Calculated properties

barium bismuth oxide BaBi2O6 (space group P-31m) by r²SCAN -> explicit (electron-phonon) part of the temperature derivative of the energy gap at room temperature -0.91 meV/K, explicit (electron-phonon) part of the zero-point shift of Eg -379 meV, phonon-induced band gap shift at room temperature (fixed lattice, including zero-point motion) -552 meV
BiO2 (space group C2/c) by r²SCAN -> explicit (electron-phonon) part of the temperature derivative of the energy gap at room temperature -0.65 meV/K, explicit (electron-phonon) part of the zero-point shift of Eg -354 meV, phonon-induced band gap shift at room temperature (fixed lattice, including zero-point motion) -471 meV
ordered Mg0.5Hg0.5SiP2 (space group I-4) by r²SCAN -> explicit (electron-phonon) part of the temperature derivative of the energy gap at room temperature -0.41 meV/K, explicit (electron-phonon) part of the zero-point shift of Eg -89 meV, phonon-induced band gap shift at room temperature (fixed lattice, including zero-point motion) -169 meV
boron subphosphide (space group R-3m) by r²SCAN -> temperature coefficient of the band gap at room temperature -0.20 meV/K, band gap ZPR -174 meV, Eg(300 K) − Eg(static lattice) -198 meV, ΔEg (0 K → 300 K) -24 meV, average electronic contribution to the dielectric constant 7.30
Zn2InPN4 (space group Pmn2_1) by r²SCAN -> dE_g/dT due to thermal expansion at room temperature -0.08 meV/K, zero-point lattice expansion (ZPLE) contribution to the band gap ZPR -42 meV, thermal expansion contribution to the band gap renormalization at room temperature (including zero-point expansion) -53 meV
lithium niobite (LiNbO2) by r²SCAN -> explicit (electron-phonon) part of the temperature derivative of the energy gap at room temperature -0.47 meV/K, explicit (electron-phonon) part of the zero-point shift of Eg -259 meV, phonon-induced band gap shift at room temperature (fixed lattice, including zero-point motion) -333 meV
MgZnSe2 (space group P-4m2) by r²SCAN -> explicit (electron-phonon) part of the temperature derivative of the energy gap at room temperature -0.57 meV/K, explicit (electron-phonon) part of the zero-point shift of Eg -99 meV, phonon-induced band gap shift at room temperature (fixed lattice, including zero-point motion) -224 meV
MgGaAlTe3Se (space group P1) by r²SCAN -> dE_g/dT due to thermal expansion at room temperature 0.04 meV/K, zero-point lattice expansion (ZPLE) contribution to the band gap ZPR 8 meV, thermal expansion contribution to the band gap renormalization at room temperature (including zero-point expansion) 14 meV
hexagonal diamond silicon by r²SCAN -> temperature coefficient of the band gap at room temperature -0.23 meV/K, band gap ZPR -49 meV, Eg(300 K) − Eg(static lattice) -92 meV, ΔEg (0 K → 300 K) -43 meV, mean phonon frequency 42 meV
HP-clinoenstatite magnesium metasilicate by r²SCAN -> temperature coefficient of the band gap at room temperature -0.88 meV/K, band gap ZPR -800 meV, Eg(300 K) − Eg(static lattice) -925 meV, ΔEg (0 K → 300 K) -125 meV, average electronic contribution to the dielectric constant 2.80; vs lab value: MgSiO3 (Pbca): electronic permittivity = 2.76 (along a, 60 K, polarised infrared reflectance)
chalcopyrite MgSnAs2 (space group I-42d) by r²SCAN -> temperature coefficient of the band gap at room temperature -0.41 meV/K, band gap ZPR -61 meV, Eg(300 K) − Eg(static lattice) -147 meV, ΔEg (0 K → 300 K) -86 meV, average electronic contribution to the dielectric constant 9.60
CdAlAsSe (space group R3m) by r²SCAN -> explicit (electron-phonon) part of the temperature derivative of the energy gap at room temperature -0.40 meV/K, explicit (electron-phonon) part of the zero-point shift of Eg -64 meV, phonon-induced band gap shift at room temperature (fixed lattice, including zero-point motion) -154 meV